Computed values

[DFT (r2SCAN)] Mg4Ga2N [I41/amd]: energy of formation = -0.4 eV/atom
[r2SCAN+rVV10] KPd2Sb2 [C2/m, No. 12]: energy of formation = -0.5 eV/atom
[DFT (r2SCAN)] BiF3 [Pnma]: energy of formation = -2.6 eV/atom; vs observed: formation enthalpy = -899.6 kJ/mol, or -2.331 eV/atom (solution calorimetry)
[DFT (r2SCAN)] Rb3KMg2F9 [P-3m1, No. 164]: energy of formation = -3.1 eV/atom
[r2SCAN+rVV10] Ba2Pt3AuBi4 [P-4m2, No. 115]: energy of formation = -0.7 eV/atom
[DFT (r2SCAN)] CsTlTiF6 [P312]: energy of formation = -3.2 eV/atom
[DFT (r2SCAN)] Ti2VSi6 [C222, No. 21]: energy of formation = -0.5 eV/atom
[DFT (r2SCAN)] Er3Co2Ge4 [C2/m, No. 12]: energy of formation = -0.7 eV/atom
[r2SCAN+rVV10] ZnGaAlTe4 [I-4]: energy of formation = -0.5 eV/atom
[DFT (r2SCAN)] TlIn4S5Br [P21/m, No. 11]: energy of formation = -0.8 eV/atom
[DFT (r2SCAN)] LaCe2Y3S6 [C2/m]: energy of formation = -2.3 eV/atom
[DFT (r2SCAN)] Ag2Au6Zn3 [C2/m, No. 12]: energy of formation = -0.1 eV/atom
[DFT (r2SCAN)] ScGa2AlS6 [C2/c, No. 15]: energy of formation = -1.2 eV/atom
[r2SCAN+rVV10] TlAg3HfS4 [P-43m]: energy of formation = -0.7 eV/atom
[r2SCAN+U] CeMo2SbO9 [C2/c, No. 15]: energy of formation = -2.3 eV/atom
[DFT (r2SCAN)] Li5NI2 [Immm, No. 71]: energy of formation = -0.9 eV/atom
[r2SCAN+rVV10] MgNpCl6 [R-3, No. 148]: energy of formation = -2.2 eV/atom
[DFT (r2SCAN)] K2LiCuH4 [Fddd]: energy of formation = -0.3 eV/atom
[r2SCAN+rVV10] CsCdInAs2 [C2/m, No. 12]: energy of formation = -0.5 eV/atom
[DFT (r2SCAN)] RhPd2AuIn4 [R-3m, No. 166]: energy of formation = -0.4 eV/atom
[DFT (r2SCAN)] Tl6CdF8 [R-3, No. 148]: energy of formation = -2.0 eV/atom
[DFT (r2SCAN)] AlRhO2 [P63/mmc, No. 194]: energy of formation = -2.2 eV/atom
[DFT (r2SCAN)] YZrO3 [C2, No. 5]: energy of formation = -3.6 eV/atom
[r2SCAN+rVV10] Tm2Te3 [Fddd]: energy of formation = -1.6 eV/atom
[r2SCAN+U] CrB2O4 [C2/c, No. 15]: energy of formation = -2.4 eV/atom
[DFT (r2SCAN)] BaCu4Sn2 [I4/mcm]: energy of formation = -0.2 eV/atom
[DFT (r2SCAN)] Ba2Mg9In3 [C2/c, No. 15]: energy of formation = -0.2 eV/atom
[DFT (r2SCAN)] Zr3Rh2Si3 [Cmcm, No. 63]: energy of formation = -1.1 eV/atom
[DFT (r2SCAN)] NaLiPdO2 [Imm2, No. 44]: energy of formation = -1.3 eV/atom
[DFT (r2SCAN)] LaMg2Pt2 [I4/mmm]: energy of formation = -1.0 eV/atom
[r2SCAN+U] GdFePoO6 [P-31c, No. 163]: energy of formation = -1.9 eV/atom
[DFT (r2SCAN)] Zr2Fe3Al [R-3m, No. 166]: energy of formation = -0.3 eV/atom